Experiment gives WSi2 (I4/mmm) a volume of 13.48 Å³/atom (diffraction). We ran PET-MAD-S 1.6 (machine-learned potential) on hexagonal tungsten disilicide (P6₂22) and found that its atomic volume is 13 Å^3/atom.
When tetragonal ordered Ba₀.₅Sr₀.₅ZrO₃ (I-42m) is calculated with MACE-MPA-0+D3(BJ) (machine-learned potential), the atomic volume is 15 Å^3/atom.